DFT results

formula & space group & case & theory & remark & result & experimental value \\
\hline
InGaS3 & P61 & Ru substituting for In, 1 in 6 & HSE & doubtful: the run may have ended in a false, metastable or unconverged electronic or spin state & computed largest spacing between adjacent energy levels near the Fermi level 0.255 eV; computed HOMO-LUMO gap 0.000 eV; total spin moment m$_{s}$ of the cell 0.500 Bohr magnetons; largest atomic spin magnetic moment 0.376 Bohr magnetons & undoped InGaS3 (P61): band gap 2.73 eV (imaging spectroscopic ellipsometry) \\
Rb3KZn2Ge2 & Pm & - & HSE & - & computed largest spacing between adjacent energy levels near the Fermi level 0.790 eV; computed HOMO-LUMO gap 0.790 eV & - \\
tetragonal Sr$_{4}$PBiO & I4mm & antimony substituting for bismuth (Sb$_{\mathrm{Bi}}$), 1 in 5 & vdW-DF & - & computed largest spacing between adjacent energy levels near the Fermi level 1.339 eV; computed HOMO-LUMO gap 1.339 eV & - \\
cubic Sr$_{2}$ZrGeO$_{6}$ & Fm$\bar{3}$m & indium substituting for germanium (In$_{\mathrm{Ge}}$), 1 in 4 & HSE & doubtful: the cell's symmetry or starting geometry may have kept it from a lower structure & computed largest spacing between adjacent energy levels near the Fermi level 5.415 eV; computed HOMO-LUMO gap 0.000 eV; total spin moment m$_{s}$ of the cell 1 Bohr magnetons; largest atomic spin magnetic moment 0.112 Bohr magnetons & - \\
CaF2 & Fm-3m & - & evGW0@r²SCAN & - & computed largest spacing between adjacent energy levels near the Fermi level 11.09 eV; computed HOMO-LUMO gap 11.09 eV & band gap 12.1 eV \\
hexagonal WMoS$_{4}$ & P$\bar{6}$m2 & - & HSE06+D3(BJ) & - & computed largest spacing between adjacent energy levels near the Fermi level 1.319 eV; computed HOMO-LUMO gap 1.319 eV & WMoS4 (alloy, P63/mmc): band gap 1.4 eV (photoluminescence at ambient conditions) \\
triclinic TlC$_{4}$O$_{2}$F$_{2}$ & P$\bar{1}$ & indium substituting for thallium (In$_{\mathrm{Tl}}$), 1 in 4 & M05 & - & computed largest spacing between adjacent energy levels near the Fermi level 4.141 eV; computed HOMO-LUMO gap 4.141 eV & - \\
monoclinic Ba$_{4}$As$_{2}$ClI & P2/m & neutral chlorine-on-arsenic antisite (Cl$_{\mathrm{As}}$) (site 1 of 2), 32-atom cell & GGA-PBEsol & - & computed largest spacing between adjacent energy levels near the Fermi level 0.950 eV; computed HOMO-LUMO gap 0.000 eV & - \\
beta-TeO$_{3}$ & - & tantalum substituting for tellurium (Ta$_{\mathrm{Te}}$), 25% Ta & HSE & - & computed largest spacing between adjacent energy levels near the Fermi level 2.660 eV; computed HOMO-LUMO gap 0.000 eV; total spin moment m$_{s}$ of the cell 1 Bohr magnetons; largest atomic spin magnetic moment 0.152 Bohr magnetons & undoped TeO3 (VF3-type rhombohedral (phase I, beta-TeO3), R-3c): band gap 3.25 eV (powder) \\
triclinic Zr$_{3}$S$_{5}$Se & P1 & tellurium substituting for selenium (Te$_{\mathrm{Se}}$), 1 in 4 & TPSSh & - & computed largest spacing between adjacent energy levels near the Fermi level 1.258 eV; computed HOMO-LUMO gap 1.258 eV & - \\
Mo4S3Se3Te2 & Cm & neutral Mo vacancy (site 1 of 4), 24-atom cell & M06-SX & - & computed largest spacing between adjacent energy levels near the Fermi level 0.323 eV; computed HOMO-LUMO gap 0.323 eV & - \\
monoclinic Ga$_{7}$P$_{3}$As$_{3}$Sb & Cm & - & HSE & - & computed largest spacing between adjacent energy levels near the Fermi level 0.584 eV; computed HOMO-LUMO gap 0.584 eV & - \\
Mg2ZrO4 & I41/amd & Au substituting for Mg, 1 in 8 & HSE & doubtful: a hybrid seldom loses a moment, so this one has probably kept a false state from its start & computed largest spacing between adjacent energy levels near the Fermi level 2.239 eV; computed HOMO-LUMO gap 0.000 eV; total spin moment m$_{s}$ of the cell 0.000 Bohr magnetons; largest atomic spin magnetic moment 0.000 Bohr magnetons & - \\
rhombohedral IrTe$_{6}$I$_{3}$ & R$\bar{3}$c & iron substituting for iridium (Fe$_{\mathrm{Ir}}$), 1 in 4 & r²SCAN+rVV10 & - & computed largest spacing between adjacent energy levels near the Fermi level 0.924 eV; computed HOMO-LUMO gap 0.924 eV & - \\
Sc3In3Al2N8 & P3m1 & - & DSH & - & computed largest spacing between adjacent energy levels near the Fermi level 3.131 eV; computed HOMO-LUMO gap 3.131 eV & - \\
Mg2Sn2PAs3 & C2 & S substituting for P, 1 in 4 & TM & - & computed largest spacing between adjacent energy levels near the Fermi level 0.787 eV; computed HOMO-LUMO gap 0.000 eV & - \\
Sc3InGa2N6 & Pm & C substituting for N (next to 3 Ga and 3 Sc), 1 in 12 & HSE & - & computed largest spacing between adjacent energy levels near the Fermi level 1.393 eV; computed HOMO-LUMO gap 0.000 eV & - \\
monoclinic LiN$_{3}$ & C2/m & magnesium substituting for lithium (Mg$_{\mathrm{Li}}$), 1 in 12 & HSE & - & computed largest spacing between adjacent energy levels near the Fermi level 4.348 eV; computed HOMO-LUMO gap 0.000 eV & - \\
trigonal Cd$_{3}$Hg$_{2}$Zn$_{3}$S$_{8}$ & P3m1 & neutral sulfur-site vacancy (V$_{\mathrm{S}}$) (site 6 of 8), 48-atom cell & WC & - & computed largest spacing between adjacent energy levels near the Fermi level 0.733 eV; computed HOMO-LUMO gap 0.733 eV & - \\
Hg6SeTe5 & P2 & - & PBEsol+D3(BJ) & - & computed largest spacing between adjacent energy levels near the Fermi level 0.723 eV; computed HOMO-LUMO gap 0.723 eV & - \\
tetragonal LaVO$_{4}$ & I4$_{1}$/a & chlorine substituting for oxygen (Cl$_{\mathrm{O}}$), 12.5% Cl & HSE & - & computed largest spacing between adjacent energy levels near the Fermi level 3.105 eV; computed HOMO-LUMO gap 3.105 eV; total spin moment m$_{s}$ of the cell 1 Bohr magnetons; largest atomic spin magnetic moment 0.779 Bohr magnetons & undoped LaVO4 (monoclinic monazite, P21/c): band gap 3.5 eV (powder) \\
monoclinic CuSe$_{2}$Br & P2$_{1}$/c & arsenic substituting for selenium (As$_{\mathrm{Se}}$) (site 1 of 2), 1 in 16 & LDA & doubtful: the moment doesn't fit the electron count, so bands are partly filled on this k-mesh & computed largest spacing between adjacent energy levels near the Fermi level 0.589 eV; computed HOMO-LUMO gap 0.000 eV & - \\
orthorhombic ZrTiGe$_{2}$O$_{8}$ & Cmm2 & - & LDA & - & computed largest spacing between adjacent energy levels near the Fermi level 1.677 eV; computed HOMO-LUMO gap 1.677 eV & - \\
Mg3ZnO4 & P-43m & neutral O vacancy, 32-atom cell & DD-r²SCANH & - & computed largest spacing between adjacent energy levels near the Fermi level 4.412 eV; computed HOMO-LUMO gap 4.412 eV & - \\
GeSiO4 & P21/c & neutral O vacancy (next to 1 Ge and 2 Si), 36-atom cell & HSE06@PBE & - & computed largest spacing between adjacent energy levels near the Fermi level 4.077 eV; computed HOMO-LUMO gap 4.077 eV & - \\
hexagonal RbAlPH & P6$_{3}$mc & - & DD-RSH-CAM & - & computed largest spacing between adjacent energy levels near the Fermi level 3.573 eV; computed HOMO-LUMO gap 3.573 eV & - \\
tetragonal BeH$_{2}$ & I$\bar{4}$2d & neutral interstitial oxygen (O$_{\mathrm{i}}$), 48-atom cell & r²SCAN & - & computed largest spacing between adjacent energy levels near the Fermi level 5.258 eV; computed HOMO-LUMO gap 5.258 eV & - \\
rhombohedral CdSn$_{3}$Se$_{4}$ & R$\bar{3}$m & - & HISS & - & computed largest spacing between adjacent energy levels near the Fermi level 0.283 eV; computed HOMO-LUMO gap 0.283 eV & - \\
Ba3CaRu2O9 & P63/mmc & - & revM06 & not the ground state; doubtful: a missing or small moment may come from starting with too little spin, or none & computed largest spacing between adjacent energy levels near the Fermi level 3.056 eV; computed HOMO-LUMO gap 3.056 eV; largest atomic spin magnetic moment 1.449 Bohr magnetons & - \\
MgPSe3 & - & Si substituting for P in a sheet, 12.5% Si & HSE & - & computed largest spacing between adjacent energy levels near the Fermi level 2.804 eV; largest atomic spin magnetic moment 0.130 Bohr magnetons & - \\
Bi2Si3O9 & P63/m & Er substituting for Bi, 1 in 4 & CAM-B3LYP & doubtful & computed largest spacing between adjacent energy levels near the Fermi level 8.081 eV & - \\
monoclinic Mg$_{2}$Hg$_{3}$Zn$_{2}$Te$_{7}$ & Cm & - & AK13 & - & computed largest spacing between adjacent energy levels near the Fermi level 1.323 eV; computed HOMO-LUMO gap 1.323 eV & - \\